We ran PET-OMat-S (machine-learned potential) on a substitutional iron impurity at the nickel site in tetragonal W6PtNi [P4/mmm, #123] (sublattice concentration 1/4) and found that its substitutional energy is 0.5 eV.
We ran HISS on a (001)-oriented tetragonal CaCo4As2 surface [P42/mnm, #136] (d_slab = 9.0 Å) and found that its DOS within ~0.2 eV of E_F is 0.058 states/eV per atom and its spin polarization P close to the Fermi level is 99.82 %.
We ran rMS-RPBEl on a (001) film of BaSnBi2 (approximately 9 Å thick, indexed in the ordered unit cell, with Sb on the outermost Bi sites) and found that its DOS within ~0.2 eV of E_F is 0.621 states/eV per atom.
When a neutral Sr vacancy in SrPt3P [C2/m] (30-atom cell) is calculated with HSE06 (remark: doubtful: the cells may differ in a second way, such as a distortion that only some of them made, so their differences needn't come from the stated change), the DOS within ~0.4 eV of E_F is 0.242 states/eV per atom.
We ran HSE06 on a (11-20)-oriented hexagonal TiTaAlN surface [P-6m2, #187] (d_slab = 7.5 Å) and found that its DOS within ~0.2 eV of E_F is 0.449 states/eV per atom.
When a neutral nickel vacancy in hexagonal LaNiGe [P63/mmc, #194] (24 atoms/cell) is calculated with PBEsol, the DOS within ~0.4 eV of E_F is 0.904 states/eV per atom.
When a (11-20)-oriented hexagonal Mn4GaC2As surface [P-6m2, #187] (d_slab = 7.3 Å) is calculated with PBEsol, the computed band gap E_g is 0.0 eV.
We ran HISS on the (0001) surface of Mg2In3 [R-3m] (12.2 Å film) and found that its DOS within ~0.2 eV of E_F is 0.455 states/eV per atom.
When a substitutional mercury impurity at the gallium site in D03 Fe3Ga [Fm-3m, #225] (12.5% Hg substitution) is calculated with PBEsol, the lattice parameter along the a axis is 5.703 Å, the average distance from the dopant site to its 8 nearest neighbors is 2.556 Å and the ΔV_atom/V_atom is 2.002 %.
We ran BEEF-vdW on CaZrV2O8 [I-4m2] and found that its volume is 13 A^3/atom.
When trigonal Ta4WC2N3 [P3m1, #156] is calculated with r2SCAN+SOC, the DOS within ~0.4 eV of E_F is 0.274 states/eV per atom.
When a (10-10)-oriented C14 HfFe2 surface (d_slab = 12.6 Å) is calculated with MACE-MPA-0 (machine-learned potential), the surface energy is 2.3 J/m^2.
When orthorhombic LaYSi2 [Amm2, #38] is calculated with MACE-MPA-0 (machine-learned potential), the bulk elastic modulus is 69 GPa.
We ran HSE12s on a neutral gold-on-tin antisite defect in trigonal Zr6AuSn2 [P31m, #157] (27 atoms/cell) and found that its DOS within ~0.4 eV of E_F is 0.848 states/eV per atom.
We ran r²SCAN on the (11-20) surface of Ti4CuAl3 [R3m] (4.3 Å film) and found that its DOS within ~0.2 eV of E_F is 1.002 states/eV per atom.
We ran r²SCAN on monoclinic Mg2PdAu8 [C2/m, #12] and found that its lattice parameter along the a axis is 14.78 Å, its lattice parameter b is 4.062 Å, its unit cell dimension c is 6.509 Å, its D_calc is 15.28 g/cc, its average distance from each atom to its closest neighbor is 2.833 Å and its lattice parameter β (conventional cell) is 105.8 degrees.
We ran PET-OMAD-S (machine-learned potential) on a substitutional yttrium impurity at the scandium site in cubic Sc2IrAl [Fm-3m, #225] (sublattice concentration 1/16) and found that its substitutional energy is 0.5 eV.
When cubic MgPt3 [Pm-3m, #221] is calculated with r²SCAN, the formation energy from the elements is -0.6 eV atom⁻¹. Measurements on it find a formation enthalpy of -178 kJ/mol (at 298 K, by solution calorimetry).
When a (11-20)-oriented trigonal Pb2CdSTe2 surface [P-3m1, #164] (d_slab = 4.3 Å) is calculated with r²SCAN, the computed smallest valence-to-conduction band gap at the same k-point is 1.643 eV.
When a substitutional nitrogen impurity at the oxygen site (site 1 of 2) in orthorhombic KSrNb2O6 [Cmmm, #65] (sublattice concentration 1/18) is calculated with HSE06, the DOS within ~0.4 eV of E_F is 0.143 states/eV per atom.
When a substitutional tungsten impurity at the magnesium site in cubic Mg2C [Fm-3m, #225] (sublattice concentration 1/32) is calculated with r²SCAN (remark: doubtful: the moment doesn't fit the electron count, so bands are partly filled on this k-mesh), the net magnetic moment of the simulation cell (spin only) is 2.9 μB and the maximum local spin moment is 0.939 μB.
When a substitutional niobium impurity at the molybdenum site (next to 4 S and 2 Se) in triclinic MoVS3Se [P1, #1] (sublattice concentration 1/4) is calculated with r2SCAN+D3(BJ), the lattice parameter along the a axis is 3.224 Å, the lattice parameter b is 5.604 Å, the unit cell dimension c is 12.67 Å, the average distance from the dopant site to its 6 nearest neighbors is 2.474 Å and the ΔV_atom/V_atom is 1.937 %.
We ran PBEsol on a (0001)-oriented hexagonal Mg3YCu3 surface [P63/m, #176] (d_slab = 6.5 Å) and found that its surface energy is 1.1 J/m^2.
When a sheet of rhombohedral Ga2SeS [R3m, #160] (2L) is calculated with LDA, the effective mass of electrons is 0.40 mₑ.
When La6RhSn2 [P-62m] is calculated with PET-OMat-S (machine-learned potential) (remark: doubtful: it relaxed to a cell whose proportions differ from the given one's by over 8%), the C44 is 17.75 GPa, the polycrystalline Poisson's ratio ν (Hill average) is 0.362, the polycrystalline longitudinal sound velocity is 3.004 km/s, the polycrystalline transverse sound velocity is 1.395 km/s and the θ_D from elastic constants is 148.1 K.
We ran PBEsol on the (11-20) surface of Sc2SiSe [R-3m] (5.7 Å film) and found that its DOS within ~0.2 eV of E_F is 0.925 states/eV per atom.
We ran optB88-vdW on rhombohedral CaSnN2 [R-3m, #166] and found that its computed max. energy gap near E_F is 1.607 eV and its computed HOMO-LUMO gap is 1.607 eV. When CaSnN2 (R-3m) is measured, the band gap is 2.3 eV (UV-vis diffuse reflectance).
We ran r²SCAN on a substitutional titanium impurity at the lanthanum site in rhombohedral LaAlO3 (sublattice concentration 1/8) and found that its lattice parameter along the a axis is 5.349 Å, its unit cell dimension c is 13.12 Å, its average distance from the dopant site to its 12 nearest neighbors is 2.597 Å and its ΔV_atom/V_atom is -0.655 %.
We ran HISS on a (10-10)-oriented hexagonal Y6MnSn2 surface [P-62m, #189] (d_slab = 14.0 Å) and found that its DOS within ~0.2 eV of E_F is 0.465 states/eV per atom, its spin polarization P close to the Fermi level is -77.27 % and its maximum local spin moment is 4.531 μB.
When a neutral iridium vacancy in rhombohedral Mo3IrPtAl3 [R3, #146] (32 atoms/cell) is calculated with PBEsol, the DOS within ~0.4 eV of E_F is 0.763 states/eV per atom.
We ran vdW-DF3-opt2 on Zr substituting for V in Nb2VMo [F-43m] (1 in 8) and found that its DOS within ~0.4 eV of E_F is 1.213 states/eV per atom.
We ran PET-MAD-S 1.6 (machine-learned potential) on orthorhombic TlO4Br [Pnma, #62] and found that its volume is 18 A^3/atom.